Computed values

| Compound | Space group | System | Functional | Remark | Result | experiment |
|---|---|---|---|---|---|---|
| InLa3C | Pm-3m | - | PET-MAD-S 1.6 (machine-learned potential) | - | bulk modulus 70 GPa | - |
| GaSc2YN4 | R3m | - | GGA-PBE | - | hole effective mass (harmonic mean over directions) 0.637 m0 | - |
| Al2In3ScN6 | P3m1 | - | LDA | - | computed minimum direct energy gap 0.842 eV | - |
| Fe4SrRbAs4 | C2/m | - | rSCAN | - | computed band gap 0.00 eV | Fe4SrRbAs4 (1144, P4/mmm): band gap = 0 eV (a metal, no gap) |
| WSSe | - | two-dimensional (2D) nanosheet, -2.4% equibiaxial in-plane strain | GGA-PBEsol | - | computed minimum direct energy gap 2.204 eV | - |
| GaY2BN4 | Pm | - | GGA-PBEsol | - | density ρ 5.572 g/cm3; mean nearest-neighbor separation 1.817 Å; a-axis lattice constant 4.881 Å; lattice parameter b 3.282 Å; lattice parameter c 5.853 Å; β (conventional cell) 92.41 deg | - |
| C54 titanium disilicide | - | +1.5% biaxial (001) strain at constant perpendicular cell length | SevenNet-l3i5 (machine-learned potential) | - | strain energy 6.371 meV per atom; ⟨σ∥⟩ (tension positive) 4.615 GPa | - |
| Ti2LaBaO6 | Fm-3m | - | LDA | - | a-axis lattice constant 7.806 Å; density ρ 6.536 g/cm3; mean nearest-neighbor separation 2.113 Å; shortest La–X distance (X in the first shell) 2.760 Å; longest La bond length in the first coordination shell 2.760 Å | - |
| ordered Cd0.5Zn0.5MnTe2 | Cm | biaxially strained by +1% in the (001) plane | GGA-PBEsol | - | max. atomic spin moment ms 4.270 μ_B; strain energy 0.836 meV per atom; ⟨σ∥⟩ (tension positive) 0.519 GPa | - |
| ordered Sn0.5Ge0.5 | I-4m2 | uniaxial [110] strain of +1% | GGA-PBEsol | - | atomic volume 22.7 Å³ per atom | - |
| TaMnCoAl | F-43m | +0.75% uniaxial strain along [110] | GGA-PBE | - | atomic volume 13.2 Å³ per atom | - |
| ScYB2O6 | R-3 | - | PET-OMat-S (machine-learned potential) | - | atomic volume 11.2 Å³ per atom | - |
| Ti3CN2 | Immm | -2.4% biaxial strain in the (010) plane | r²SCAN | - | a-axis lattice constant 2.945 Å; lattice parameter b 4.310 Å; lattice parameter c 8.860 Å; density ρ 5.423 g/cm3; mean nearest-neighbor separation 2.077 Å; shortest C–X distance (X in the first shell) 2.075 Å | - |
| cubic perovskite strontium tin oxide | - | - | rigid-ion Morse (force field) | - | structural energy difference relative to the Imma form 3.84 meV per atom | - |
| rock-salt lutetium monosulfide | Fm-3m | - | RPBE | - | atomic volume 19.8 Å³ per atom | volume = 18.82 Å³/atom (diffraction) |
| wurtzite magnesium telluride | - | biaxially strained by +4.5% in the (10-10) plane | GGA-PBEsol | - | static dielectric constant κ 8.4 | unstrained MgTe (β, wurtzite, P63mc): static permittivity = 6.1 |
| ordered Ba0.5Sr0.5HfO3 | P4/mmm | at 5 gigapascals | PBE0 | - | computed band gap 6.03 eV | - |
| Ag2W3 | Fmmm | biaxially strained by +2.4% in the (100) plane | PET-MAD-S 1.6 (machine-learned potential) | - | atomic volume 16.9 Å³ per atom | - |
| NaNbS2 | P63/mmc | - | HSE06@PBE | - | computed band gap 1.00 eV | - |
| NbP | I41md | +2% uniaxial strain along [001], other dimensions held | LDA | - | computed band gap 0.00 eV | unstrained NbP (non-centrosymmetric tetragonal, I41md): band gap = 0 eV (metallic, no gap) |
| L11 PtCo | - | uniaxial [0001] strain of -4.5% | revTPSS | - | N(E) within ~0.2 eV of EF 1.019 states/eV per atom; average Fermi velocity 3.824 10⁵ m/s; spin polarisation near the Fermi level -66.79 %; max. atomic spin moment ms 1.858 μ_B | unstrained PtCo (P4/mmm): ordered moment = 1.7 μB (powder, for Co, neutron diffraction) |
| NbZrN2 | Fd-3m | - | GGA-PBEsol | - | formation enthalpy -1.60 eV/atom | - |
| 2H-copper(I) aluminate | P63/mmc | biaxially strained by -3.6% in the (0001) plane | optB88-vdW | without LO-TO splitting | maximum zone-center phonon frequency (no LO-TO splitting) 875 cm^-1 | unstrained CuAlO2 (rhombohedral delafossite, R-3m): highest zone-centre phonon = 767.2 cm⁻¹ (Raman spectroscopy) |
| MnTiPb2O6 | P4/mmm | biaxially strained by -2% in the (001) plane | MACE-MPA-0 (machine-learned potential) | - | atomic volume 12.1 Å³ per atom | - |
| Ni2SSe | P4mm | - | PBE+D3(BJ) | - | N(E) within ~0.2 eV of EF 1.139 states/eV per atom; average Fermi velocity 3.184 10⁵ m/s | - |
| ordered Si2.5Ge1.5C | I-4m2 | biaxially strained by +3% in the (001) plane | LDA | - | computed band gap 0.00 eV | - |
| MgHgPb3Te5 | R3m | at 6 gigapascals | GGA-PBE | - | atomic volume 28.9 Å³ per atom | - |
| MgGeO2 | Pm | - | r²SCAN | doubtful: it includes the strain energy of another functional's geometry | formation enthalpy -1.90 eV/atom | - |
| SnSe2 (tin(IV) selenide) | - | two-dimensional (2D) nanosheet, +3% equibiaxial in-plane strain | GGA-PBEsol | without LO-TO splitting | maximum zone-center phonon frequency (no LO-TO splitting) 245 cm^-1 | - |
| PtPdCo | I4mm | - | EAM (force field) | without LO-TO splitting | maximum zone-center phonon frequency (no LO-TO splitting) 243 cm^-1 | - |
| WMoN | R3m | at 3 GPa | GGA-PBE | - | N(E) within ~0.2 eV of EF 0.544 states/eV per atom; average Fermi velocity 4.037 10⁵ m/s | - |
| MoHfN2 | P-3m1 | - | r²SCAN | - | average Fermi velocity 4.084 10⁵ m/s | - |